DFT results

rock-salt GeTe (1 0 0) (18.0 Å film) was studied in r2SCAN meta-GGA (remark: doubtful: the cells may differ in a second way, such as a distortion that only some of them made, so their differences needn't come from the stated change), where its electron affinity equals 3.8 eV. Experimentally, GeTe (R3m) has an electron affinity of 4.2 eV (2e+20 carriers per cm³, from Al-Al2O3-GeTe junction, tunnelling).
Within HSE06 hybrid DFT, CuTaS$_3$ (0 0 1) (Pnma) (17.5 Å film) is found to have an electron affinity of 5.0 eV.
Within DFT (PBE), anticotunnite Na$_2$S (0 1 0) (10.8 Å film) is found to have an electron affinity of 2.3 eV.
Within LAK, IrSbS (1 0 0) (Pmn2$_1$) (9.6 Å film) is found to have an electron affinity of 4.9 eV.
zinc-blende ZnSe (1 1 0) (8.0 Å film) was studied in DFT (PBEsol), where its electron affinity equals 3.8 eV. Measurements on it find an electron affinity of 4.12 eV ((110) face, photoemission ionisation energy minus band gap).
Within r²SCAN+rVV10, a thin film exposing the (100) face of ordered GaAs$_{0.4}$Sb$_{0.6}$ (about 8 Å thick ({110} on the underlying cubic axes), with N for the outermost As) is found to have an electron affinity of 3.9 eV.
A thin film exposing the (110) face of ordered Sc$_{0.5}$In$_{0.5}$N (about 9 Å thick ({100} on the underlying cubic axes)) was studied in DFT (PBEsol), where its electron affinity equals 3.8 eV.
Within DFT (PBEsol), SiO$_2$ (1 0 0) (P2$_1$) (4.4 Å film) is found to have an electron affinity of 2.8 eV. As measured, SiO2 (amorphous) has an electron affinity of 0.9 eV (300 K, approximate).
Within DFT (PBE), Zn$_4$S$_2$SeTe (0 1 0) (Cm) (6.1 Å film) is found to have an electron affinity of 3.6 eV.
The (010) surface of SnSi3CGe3 (Cm) (3.8 Å film) was studied in DFT (PBE), where its electron affinity equals 4.2 eV.
Within SCAN, Sn$_2$GeSeTe$_2$ (11-20) (P3m1) (8.7 Å film) is found to have an electron affinity of 4.1 eV.
Within PBE+rVV10L, a two-dimensional crystal of 2H-WTe$_2$ (1 layer) is found to have an electron affinity of 3.6 eV.
ordered Na$_{0.5}$Li$_{0.5}$Cl (11-20) (R-3m) (11.3 Å film) was studied in HSE06@PBE, where its electron affinity equals 1.4 eV.
MgHfTiO$_5$ (1 0 0) (C2/m) (10.0 Å film) was studied in DFT (PBEsol), where its electron affinity equals 4.7 eV.
Within vdW-DF-cx, In$_4$AlP$_2$As$_3$ (1 0 0) (I-4m2) (8.4 Å film) is found to have an electron affinity of 3.9 eV.
BaSrBiCl (1 1 0) (P4/mmm) (13.2 Å film) was studied in PBE+D3(BJ), where its electron affinity equals 2.8 eV.
Pb$_3$C$_2$Ge (11-20) (P3m1) (4.0 Å film) was studied in r2SCAN meta-GGA, where its electron affinity equals 4.2 eV.
PbS (10-10) (P6$_3$mc) (14.2 Å film) was studied in DFT (PBE), where its electron affinity equals 4.2 eV. As measured, PbS (Fm-3m) has an electron affinity of 4.6 eV (300 K).
Ag$_2$GeS$_3$ (0 1 0) (Cmc2$_1$) (10.4 Å film) was studied in DFT (PBEsol), where its electron affinity equals 4.6 eV.
Within r2SCAN meta-GGA, PbCdSSe (10-10) (P6$_3$mc) (7.1 Å film) is found to have an electron affinity of 3.6 eV.
Within LAK, ordered SnSe$_{0.5}$Te$_{0.5}$ (11-20) (R-3m) (4.3 Å film) is found to have an electron affinity of 3.5 eV.
Within r²SCAN+D3(BJ), a sheet of BiSbSe3 (R3m) (2 layers) (remark: doubtful) is found to have an electron affinity of 4.9 eV.
double perovskite Cs$_2$AgInF$_6$ (1 1 0) (12.7 Å film) was studied in DFT (PBEsol), where its electron affinity equals 3.9 eV.
Within HSE06@PBE, a sheet of SnZnSe2 (R3m) (2 layers) (remark: doubtful) is found to have an electron affinity of 3.8 eV.